First-principles data

Crystal, Space group, Functional, Result, observed
hexagonal CdTe, -, PBEsol, elastic constant C13 28.30 GPa; elastic constant C33 71.49 GPa; elastic constant C44 11.82 GPa; ν (Hill average) 0.351; polycrystalline longitudinal elastic wave velocity vl 3.218 km/s; polycrystalline transverse sound velocity 1.540 km/s, "CdTe (zincblende, F-43m): Poisson's ratio 0.41, longitudinal speed of sound 3.35 km/s, transverse speed of sound 1.7 km/s (300 K)"
rock-salt ScAs, Fm-3m, PET-MAD-S 1.6 (machine-learned potential), atomic volume 21 A^3/atom, volume 20.39 Å³/atom (diffraction)